Calculated properties

Calculations on Sn3N4 (P31c) with DFT-PBEsol yield a volume of 16.9 Å³/atom. With MACE-MPA-0 (machine-learned potential), we obtain for TaNb2P3 (Immm, No. 71) a volume of 15.1 Å³/atom. With r²SCAN+D3(BJ), we obtain for Mo2Se3Te (P-3m1) a volume of 21.6 Å³/atom. With DFT-PBEsol, we obtain for Ba2NbSnO6 (P4/mmm) a volume of 14.3 Å³/atom. Calculations on moschelite (mercury(I) iodide) (I4/mmm, No. 139) (+0.75% uniaxial strain along [100]) with DFT (LDA) yield a volume of 32.1 Å³/atom. As measured, unstrained HgI (I4/mmm) has a volume of 35.39 Å³/atom (diffraction). With PBE+D3(BJ), we obtain for W2SeTe3 (P-3m1, No. 164) (at 1 GPa) a volume of 22.5 Å³/atom. With PET-OMat-S (machine-learned potential), we obtain for Au2GeS3 (Imm2, No. 44) a volume of 22.6 Å³/atom. With PET-OMat-S (machine-learned potential), we obtain for neodymium cuprate (Nd2CuO4) (I4/mmm, No. 139) (+4.5% uniaxial strain along [100]) a volume of 14.1 Å³/atom. When unstrained Nd2CuO4 (I4/mmm) is measured, the volume is 13.45 Å³/atom (20 K, diffraction). With PBE+D3(BJ), we obtain for ZnSnO3 (R3c) (+3% biaxial strain in the (0001) plane) a volume of 12.0 Å³/atom. With PET-OMat-S (machine-learned potential), we obtain for Na2Ag2SeTe (P4mm, No. 99) a volume of 24.3 Å³/atom. Calculations on cubic perovskite BaMoO3 (Pm-3m) (+1% biaxial strain in the (110) plane) with MACE-MPA-0 (machine-learned potential) yield a volume of 14.5 Å³/atom. Calculations on InAl5N6 (P3m1) with DFT-PBEsol yield a volume of 11.2 Å³/atom. Calculations on B20 iron monosilicide with DFT-PBEsol yield a volume of 10.7 Å³/atom. Calculations on β-Ga2O3 (C2/m) with DFT-PBEsol yield a volume of 10.6 Å³/atom. Experimentally, Ga2O3 (C2/m) has a volume of 10.44 Å³/atom (273 K, diffraction). With MACE-MPA-0+D3(BJ) (machine-learned potential), we obtain for ZrTiS4 (P4/nbm) a volume of 19.1 Å³/atom. With PET-MAD-S 1.6 (machine-learned potential), we obtain for CdZnO2 (Cm, No. 8) (-2% biaxial strain in the (001) plane) a volume of 13.7 Å³/atom. Calculations on Pr2TiAlO6 (R-3, No. 148) (-0.5% uniaxial strain along [0001]) with DFT-PBE yield a volume of 11.5 Å³/atom. With DFT (LDA), we obtain for CsCl-type AuGd a volume of 22.3 Å³/atom. In the lab, it shows a volume of 23.35 Å³/atom (diffraction). With DFT-PBE, we obtain for PbSn4Se5 (I4/mmm, No. 139) a volume of 28.5 Å³/atom. Calculations on beta-AuCd (+2.4% biaxial strain in the (001) plane) with DFT-PBE yield a volume of 19.5 Å³/atom. As measured, unstrained AuCd (Pm-3m) has a volume of 18.30 Å³/atom (diffraction). With DFT-PBE, we obtain for lithium tantalate (LiTaO3) (R-3c, No. 167) a volume of 10.8 Å³/atom. As measured, LiTaO3 (R3c) has a volume of 10.57 Å³/atom (293 K, diffraction). Calculations on Sn4S5SeTe2 (Cm, No. 8) (+3% biaxial strain in the (010) plane) with DFT-PBE yield a volume of 29.0 Å³/atom. With EAM (force field), we obtain for elemental silver (Ag) (R-3m, No. 166) a volume of 17.2 Å³/atom. Measurements on Ag (Fm-3m) find a volume of 17.05 Å³/atom (293 K, diffraction). With PET-OMat-S+D3(BJ) (machine-learned potential), we obtain for WMoS2Se2 (Pm) (-1.5% biaxial strain in the (001) plane) a volume of 18.3 Å³/atom.